GW (G0W0@r²SCAN) gives matlockite-type barium fluoride bromide [P4/nmm] a calculated energy band gap of 7.72 eV. Experimentally, it has a band gap of 8.3 eV (excitation spectrum threshold).
r²SCAN+rVV10 predicts that monoclinic C3H6N4O5 [P21/c] has a calculated energy band gap of 3.93 eV.